We ran r2SCAN on delafossite CuFeO2 in R-3m and found that its mean atomic volume is 11 Å³/atom. Experimentally, CuFeO2 (R-3m) has a volume of 11.41 Å³/atom (diffraction).
When triclinic Cd10P2O4S9F4 in P1, No. 1 is calculated with r2SCAN+rVV10, the mean atomic volume is 20 Å³/atom.
We ran r2SCAN+rVV10 on tetragonal tantalum selenide (Ta5Se2) in I4/mmm, No. 139 and found that its mean atomic volume is 19 Å³/atom.
When rhombohedral Ga16Al15Ge2As31 in R3m, No. 160 is calculated with r2SCANh, the mean atomic volume is 23 Å³/atom.
We ran r2SCAN on Ta16Au3C8Sb3 in Imm2 and found that its mean atomic volume is 15 Å³/atom.
We ran r2SCAN on tetragonal Ta-Pd-Al compound TaPd12Al3 in P4/mmm, No. 123 and found that its mean atomic volume is 15 Å³/atom.
We ran r2SCAN+rVV10 on monoclinic copper cobalt rhodium telluride (CuCo4Rh2Te12) in C2/m, No. 12 and found that its mean atomic volume is 22 Å³/atom.
We ran r2SCAN on tetragonal Nb-Zn-Ga compound Nb2ZnGa5 in P-4m2, No. 115 (spin polarization neglected) and found that its mean atomic volume is 16 Å³/atom.
When rhombohedral Sc5Ta2C6Br in R-3m, No. 166 is calculated with r2SCAN, the mean atomic volume is 13 Å³/atom.
We ran r2SCAN on Ni2AuSn4 in R-3m and found that its mean atomic volume is 20 Å³/atom.
When BaIr2S4 in P21/m is calculated with r2SCAN, the mean atomic volume is 23 Å³/atom.
When tetragonal Ta-Nb-Bi compound Ta2NbBi in P4/nmm, No. 129 is calculated with r2SCAN, the mean atomic volume is 22 Å³/atom.
When tetragonal Mn-Pt compound MnPt4 in I4/m, No. 87 is calculated with r2SCAN, the mean atomic volume is 15 Å³/atom.
We ran r2SCAN+rVV10 on hexagonal cesium titanium antimonide (CsTi8Sb9) in P-6m2, No. 187 and found that its mean atomic volume is 24 Å³/atom.
When L21 Co2TiSi is calculated with r2SCAN, the mean atomic volume is 12 Å³/atom.
When rhombohedral Ru3IrTe6Se2 in R-3, No. 148 is calculated with r2SCAN, the mean atomic volume is 21 Å³/atom.
We ran r2SCAN on triclinic sodium indium niobium oxide (Na26InNb7O32) in P1, No. 1 and found that its mean atomic volume is 12 Å³/atom.
When orthorhombic ordered W0.5Mo0.5O3 in Pmn21, No. 31 is calculated with r2SCAN+rVV10, the mean atomic volume is 12 Å³/atom.
We ran PBEsol on cubic barium platinum silicide (BaPtSi) in P213, No. 198 and found that its mean atomic volume is 24 Å³/atom.
When hexagonal lanthanum aluminum titanium sulfide (La3AlTiS7) in P63, No. 173 is calculated with r2SCAN, the mean atomic volume is 23 Å³/atom.
We ran r2SCAN+rVV10 on trigonal TlZr2AsTe2 in P-3m1, No. 164 and found that its mean atomic volume is 27 Å³/atom.
When orthorhombic Sc-Nb-Al compound ScNb2Al3 in Cmmm, No. 65 is calculated with r2SCAN, the mean atomic volume is 17 Å³/atom.
When cubic barium copper oxide (Ba4Cu3O7) in I-43m, No. 217 is calculated with r2SCAN+U, the mean atomic volume is 16 Å³/atom.
When hexagonal K-Pt compound KPt4 in P63/mmc, No. 194 is calculated with r2SCAN, the mean atomic volume is 28 Å³/atom.
We ran HSE06 on orthorhombic Tl3InTiGeO10 in Pmn21, No. 31 and found that its mean atomic volume is 12 Å³/atom.
We ran r2SCAN on hexagonal Y-Th-Sn compound Y3Th2Sn3 in P63/mcm, No. 193 and found that its mean atomic volume is 30 Å³/atom.
When LiSr2TaO5 in Ima2 is calculated with BEEF-vdW, the mean atomic volume is 14 Å³/atom.
When α-PbO2-type GeO2 is calculated with r2SCANh, the mean atomic volume is 9 Å³/atom. Experiment gives GeO2 (P42/mnm) a volume of 9.21 Å³/atom (diffraction).
When BaTa2Se4 in Pbcm is calculated with r2SCAN, the mean atomic volume is 25 Å³/atom.
When cubic lutetium niobium carbide (Lu6Nb2C7) in Fm-3m, No. 225 is calculated with r2SCAN, the mean atomic volume is 14 Å³/atom.
We ran r2SCAN on orthorhombic yttrium germanide (Y3Ge7) in Cmmm, No. 65 and found that its mean atomic volume is 21 Å³/atom.
When rhombohedral thallium lanthanum oxide (TlLa3O6) in R-3, No. 148 is calculated with r2SCAN, the mean atomic volume is 17 Å³/atom.